Computed values

Crystal & Symmetry & System & Functional & Remark & Computed band gap [eV] & expt. \\
\hline
TaSn$_{4}$S$_{10}$ & P-3m1 & -0.8% uniaxial strain along [1-100] & rVV10 & - & 0.00 & - \\
PbZrO$_{2}$Se & P4mm & -1% biaxial strain in the (100) plane & GLLB-SC & - & 3.67 & - \\
WMo$_{2}$S$_{6}$ & - & two-dimensional crystal, +2.4% biaxial strain in its plane & HSE06 & - & 1.57 & - \\
NaKTaNbO$_{6}$ & R3 & - & HSE06@PBE & - & 6.10 & - \\
hexagonal CoNiP & P-62m & - & GGA-PBEsol & - & 0.00 & - \\
ordered SnS$_{0.75}$Se$_{0.25}$ & - & two-dimensional crystal, +0.75% biaxial strain in its plane & GLLB-SC & - & 1.56 & - \\
TiSiC2 & P3m1 & - & r²SCAN & - & 1.37 & - \\
AuIn$_{3}$ & I4/mmm & - & GGA-PBE & - & 0.00 & - \\
AlBSb2 & C2/m & - & HSE06 & - & 0.00 & - \\
ordered Mg$_{0.4}$Cd$_{0.6}$Te & Imm2 & - & GGA-PBE & doubtful: the cell isn't fully relaxed & 1.11 & Mg0.4Cd0.6Te (alloy, F-43m): band gap = 2.35 eV (film, 5 K) \\
ordered Hf$_{0.5}$Ti$_{0.5}$S$_{2}$ & - & two-dimensional crystal, +3% biaxial strain in its plane & vdW-DF-cx & - & 0.60 & - \\
TaWCSi & R3m & - & r²SCAN & - & 0.00 & - \\
SnHgSe2 & Cm & +0.5% biaxial strain in the (001) plane & LDA & - & 0.00 & - \\
CdLu$_{2}$S$_{4}$ & Fd-3m & on the lattice of MgLu2S4 & HSE06@PBE & - & 2.09 & unstrained CdLu2S4 (Fd-3m): band gap = 2.5 eV (powder, 300 K, optical) \\
HfVSi & F-43m & - & r²SCAN+rVV10 & - & 0.00 & - \\
V$_{3}$Te$_{4}$ & P6$_{3}$/m & - & rSCAN & - & 0.00 & - \\
Na$_{2}$TaNbO$_{6}$ & R3 & +2% biaxial strain in the (0001) plane & HSE06@PBE & - & 6.12 & - \\
SnSiC2 & P-4m2 & +1.6% uniaxial strain along [100], other dimensions held & HSE06 & - & 1.94 & - \\
zinc-blende cadmium telluride & - & at 3 GPa & PBE0@PBE & - & 2.13 & CdTe (F-43m) at ambient pressure: band gap = 1.45 eV (bulk) \\
Ba$_{2}$InVO$_{6}$ & P4/mmm & - & GGA-PBE & - & 0.00 & - \\
TlGaSeTe & Pm & - & PBE0@PBE & - & 1.31 & - \\
nickel tungstate & Cmmm & spins alternating (010) planes & optB88-vdW & - & 0.00 & NiWO4 (wolframite, P2/c): band gap = 2.97 eV \\
cuprite-type silver oxide & - & - & HSE06 & - & 1.12 & band gap = 1.46 eV \\
Na$_{2}$H$_{2}$SbCl & Pm & - & PW91 & - & 0.60 & - \\
ordered Mg$_{0.5}$Zn$_{0.5}$Se & P3m1 & - & LDA & - & 1.57 & - \\
Ta$_{3}$Ti$_{2}$WN$_{6}$ & P3 & -1.2% biaxial strain in the (0001) plane & LDA & - & 0.00 & - \\
Cd4SSe2Te & P4mm & - & HSE06 & - & 0.00 & - \\
4H-germanium & - & +3.6% shear strain between [1-100] and [11-20] & HSE06 & doubtful: the step to a band edge, which was taken from another method's bands, may not hold here & 0.00 & - \\
ordered Mg$_{0.5}$Zn$_{0.5}$O & R-3m & -1.5% biaxial strain in the (0001) plane & HSE06@PBE & - & 4.58 & Mg0.5Zn0.5O (alloy): band gap = 4.5 eV (film, metastable solid solution) \\
cubic aluminum antimonide & - & - & GW (G0W0@PBE) & - & 1.85 & band gap = 1.6 eV (300 K) \\
scandium tantalate & P-4m2 & - & MS2 & - & 2.71 & - \\
molybdenum disulfide & - & two-dimensional crystal & LDA & - & 1.67 & - \\